DFT results

crystal, symmetry, system, method, remark, result, expt.
AlN, Fm-3m, "In substituting for Al, 1 in 16", PBEsol, -, substitution energy E_sub 4.9 eV, -
GeSi3, Cmcm, "(001) surface, 3.9 Å film, hydrogen-capped", PBEsol, -, VBM depth below vacuum 5.1 eV, -
ordered AlP₀.₇₅As₀.₂₅, R3m, "neutral Al interstitial, 48 atoms per supercell, pure elements as reference", PET-OMat-S (machine-learned potential), -, ΔE_f 3.2 eV, -
(100) As1 Cl1 Ga2 surface, Pmn2₁, slab thickness = 7.9 Å, PET-OMat-S (machine-learned potential), "doubtful: the cells may differ in a second way, such as a distortion that only some of them made, so their differences needn't come from the stated change", specific surface energy 0.1 J m-2, -
C1 Sn1, P6₃mc, -, PBEsol, -, a 3.558 Å; c-axis lattice parameter 23.25 Å, -
Al3 Lu1, P6₃/mmc, -, r2SCAN+SOC, -, theoretical electronic band gap 0.0 eV, "Al3 Lu1 (Pm-3m): band gap = 0 eV (a metal, no gap)"
ordered GeS₀.₅Se₀.₅, Pmc2₁, -, PET-OMat-S (machine-learned potential), doubtful: it includes the strain energy of another functional's geometry, formation enthalpy -0.2 eV atom⁻¹, -
TlSe-type InTlTe₂, -, -, optB88-vdW, doubtful: the cell's symmetry or starting geometry may have kept it from a lower structure, N(E) within ~0.2 eV of E_F 0.332 states/eV per atom, -
(112̄0) Co1 Li1 O2 surface, P6₃mc, slab thickness = 7.1 Å, PBE, -, E_vac − E_F 4.5 eV, Co1 Li1 O2 (R-3m): work function = 4.36 eV (p-type)
Al1 Bi1 W1, I4mm, "neutral W monovacancy, 27 atoms per supercell, pure elements as reference", PET-OMat-S (machine-learned potential), -, ΔE_f -0.3 eV, -
(110) B2 RuAl surface, -, slab thickness = 12.6 Å, WC, -, N(E) within ~0.2 eV of E_F 0.910 states/eV per atom, -
ordered WGe₀.₂₅Si₁.₇₅, Amm2, -, r²SCAN, -, N(E) within ~0.4 eV of E_F 0.112 states/eV per atom, -
Na3 Sn1, I4/mmm, "In-on-Sn substitution, substituted fraction x = 1/8", PET-OMat-S (machine-learned potential), -, substitution energy E_sub 0.4 eV, -
BaSeS, Cc, "Br substituting for S, 1 in 8", PBE, -, substitution energy E_sub -0.6 eV, -
ordered In₀.₅Al₁.₅O₃, R3, -, PBE, -, a 4.998 Å; c-axis lattice parameter 13.44 Å, -
Cl1 In2 N1, Pmn2₁, "sheet, 1 ML", LDA, -, VBM depth below vacuum 5.9 eV, -